Simulation summary

1. HgB2SnO6 (space group R-3): hybrid DFT (HSE06) theoretical largest energy gap near the Fermi level 3.503 eV, theoretical occupied-unoccupied gap 3.503 eV
2. LiSrCrF6 (space group #149), F_i^0, 27 atoms per supercell: RS-DDH (remark: doubtful) theoretical largest energy gap near the Fermi level 5.622 eV
3. KH2N (space group P21212), Rb replacing K, 1 in 16: M06 theoretical largest energy gap near the Fermi level 4.290 eV, theoretical occupied-unoccupied gap 4.290 eV
4. ordered In0.25Al0.75P (space group #6), In_P^0 (site 1 of 4), 32 atoms per supercell: DD-r²SCANH (remark: doubtful) theoretical largest energy gap near the Fermi level 0.867 eV
5. zinc blende BeO: DD-RSH-CAM theoretical largest energy gap near the Fermi level 11.11 eV, theoretical occupied-unoccupied gap 11.11 eV [measured: BeO (P63mc): band gap = 10.6 eV]
6. BSeS (space group P-1), neutral Se vacancy, 36-atom cell: mBEEF theoretical largest energy gap near the Fermi level 2.340 eV, theoretical occupied-unoccupied gap 2.340 eV
7. MgCd3Hg2Te6 (space group #156), In_Cd (site 1 of 3), 1/9 substitution: hybrid DFT (HSE06) theoretical largest energy gap near the Fermi level 0.605 eV, theoretical occupied-unoccupied gap 0.000 eV
8. InGa3Al2N6 (space group #157): hybrid DFT (HSE06) theoretical largest energy gap near the Fermi level 3.393 eV, theoretical occupied-unoccupied gap 3.393 eV
9. K4ZnSb2 (space group R-3m), Cu substituting for Zn, 1 in 4: DFT (r2SCAN) theoretical largest energy gap near the Fermi level 1.076 eV, theoretical occupied-unoccupied gap 0.000 eV
10. ZrGe2Si3N8 (space group Cc), neutral Ge interstitial, 28-atom cell: DD-r²SCANH theoretical largest energy gap near the Fermi level 2.364 eV, theoretical occupied-unoccupied gap 1.942 eV
11. chalcopyrite MgSiP2 (space group #122), Pd_Si, 1/16 substitution: ωB97X (remark: doubtful) theoretical largest energy gap near the Fermi level 4.742 eV, theoretical occupied-unoccupied gap 4.742 eV [measured: undoped MgSiP2 (chalcopyrite, I-42d): band gap = 2.34 eV (UV-vis-NIR transmittance)]
12. Cd3Zn4Se7 (space group #146): DD-r²SCANH theoretical largest energy gap near the Fermi level 2.314 eV, theoretical occupied-unoccupied gap 2.314 eV
13. ordered MgS0.25Te0.75 (space group #31): TM theoretical largest energy gap near the Fermi level 2.682 eV, theoretical occupied-unoccupied gap 2.682 eV
14. TiGeO4 (space group #109), v_Ti^0, 48 atoms per supercell: hybrid DFT (HSE06) theoretical largest energy gap near the Fermi level 1.364 eV, theoretical occupied-unoccupied gap 0.060 eV, maximum local spin moment 0.821 μ_B
15. B3 BeS: DD-r²SCANH theoretical largest energy gap near the Fermi level 4.689 eV, theoretical occupied-unoccupied gap 4.689 eV [measured: band gap = 5.5 eV]
16. CdGa2SnO6 (space group #15), In_Sn, 1/4 substitution: hybrid DFT (HSE06) theoretical largest energy gap near the Fermi level 2.515 eV, theoretical occupied-unoccupied gap 0.260 eV, net spin magnetic moment per cell 1 μ_B, maximum local spin moment 0.323 μ_B
17. NaAgCl6 (space group #2): r²SCAN+rVV10 theoretical largest energy gap near the Fermi level 1.969 eV, theoretical occupied-unoccupied gap 0.979 eV
18. ordered Hg0.5Zn0.5O (space group #122), In_Hg, 1/8 substitution: hybrid DFT (HSE06) theoretical largest energy gap near the Fermi level 0.275 eV, theoretical occupied-unoccupied gap 0.000 eV
19. CaInGaF6 (space group P312): AM05 theoretical largest energy gap near the Fermi level 3.729 eV, theoretical occupied-unoccupied gap 3.729 eV
20. FePO4 (space group #5), Si_P, 1/4 substitution: DD-RSH-CAM theoretical largest energy gap near the Fermi level 4.798 eV, theoretical occupied-unoccupied gap 2.565 eV, net spin magnetic moment per cell 1 μ_B, maximum local spin moment 4.251 μ_B
21. MgCd2Te3 (space group #4): DFT-PBEsol theoretical largest energy gap near the Fermi level 1.218 eV, theoretical occupied-unoccupied gap 1.218 eV
22. ordered Ga0.5Al0.5P0.75Sb0.25 (space group #5), P_Al^0, 32 atoms per supercell: hybrid DFT (HSE06) (remark: doubtful) theoretical largest energy gap near the Fermi level 0.414 eV
23. InZnBr3 (space group #1): DFT-PBEsol theoretical largest energy gap near the Fermi level 2.534 eV, theoretical occupied-unoccupied gap 2.534 eV
24. SnGaF5 (space group #15): AM05 theoretical largest energy gap near the Fermi level 3.694 eV, theoretical occupied-unoccupied gap 3.694 eV